crystal & symmetry & case & functional & remark & result & expt. \\
\hline
SrMgSeTe & R3m & - & PBE & - & unit cell dimension a 4.333 Å; c-axis lattice parameter 21.28 Å; volumetric mass density 4.585 g/cc; average nearest-neighbour interatomic distance 2.975 Å; min. internuclear distance 2.915 Å & - \\
CsCl-type RbI & Pm-3m & - & PBEsol & - & calculated largest eigenvalue gap in the neighborhood of the Fermi level 3.243 eV; calculated E_LUMO − E_HOMO 3.243 eV & RbI (rocksalt, Fm-3m): band gap = 6.1 eV \\
Sn4SeS7 & P3m1 & sheet, 1 layer & optB86b-vdW & doubtful: it includes the strain energy of another functional's geometry & formation energy from the elements -0.4 eV per atom & - \\
YSc3In2N6 & C2/m & - & PBEsol & - & N–neighbour distance averaged over the 6 closest atoms 2.301 Å & - \\
CuAu-ordered Ga2AsP & - & - & PBE & - & V/N 22 Å^3/atom & - \\
Ag2InAlSe4(100) surface & I-4 & 15.0 Å film & PBEsol & - & valence band maximum below the vacuum level 5.8 eV & - \\
Sr2ZrRuO6 & I4/m & neutral missing strontium atom (v_Sr), 30-atom cell & r2SCAN & - & average DOS within approximately ±0.4 eV of the Fermi level 0.125 states/eV per atom; spin polarisation of the electronic states near the Fermi level -96.06 %; total magnetic moment per cell 8 μ_B; largest atomic spin magnetic moment 1.417 μ_B & - \\
TaNbCN & R3m & neutral interstitial carbon (C_i), 28-atom cell & PBEsol & - & largest host-atom relaxation distance 1.131 Å & - \\
β-GaS & P63/mmc & sheet, 2 layers & r²SCAN+D3(BJ) & - & valence band maximum below the vacuum level 6.3 eV & GaS (P63/mmc): ionisation energy = 6.5 eV (ultraviolet photoemission in ultrahigh vacuum) \\
thallium bismuth selenide (TlBiSe2) & R-3m & - & MACE-MPA-0 (machine-learned potential) & - & V/N 31 Å^3/atom & - \\
Ba4FeNiO8 & Pc & neutral missing oxygen atom (v_O) (site 8 of 8), 28-atom cell & PBE & - & avg. 1NN radial relaxation around the defect (+ outward, − inward) 0.210 Å; largest host-atom relaxation distance 0.673 Å & - \\
IrPtO4 & P-42_1m & chlorine dopant on an oxygen site (Cl_O) (next to 1 Ir and 2 Pt), 1 in 16 & PBE & - & average DOS within approximately ±0.4 eV of the Fermi level 0.594 states/eV per atom & - \\
TiNb2TaSi4 & Pmm2 & neutral silicon on the titanium site (Si_Ti), 32-atom cell & PBE & - & average DOS within approximately ±0.4 eV of the Fermi level 0.481 states/eV per atom & - \\
hafnium titanate (HfTiO4) & I-4m2 & (100) slab, 3.9 Å film & WC & - & electron affinity χ 3.4 eV & - \\
LiFeN & P63mc & - & PBEsol & doubtful: the gap is so narrow that the bands may be crossed or inverted & calculated minimum direct energy gap 0.572 eV & - \\
monoclinic lithium zirconate(010) surface & C2/c & 9.1 Å film & r2SCAN & - & electron affinity χ 2.2 eV & - \\